First-principles data

We ran r²SCAN+SOC on hcp Cd in P63/mmc (at 6 GPa) and found that its atomic volume is 19.6 Å³ per atom. Measurements on Cd (P63/mmc) at ambient pressure find a volume of 21.59 Å³/atom (diffraction).
We ran PBEsol on AuAgPt2 in No. 10 (+1% equibiaxial strain in (001)) and found that its atomic volume is 15.9 Å³ per atom.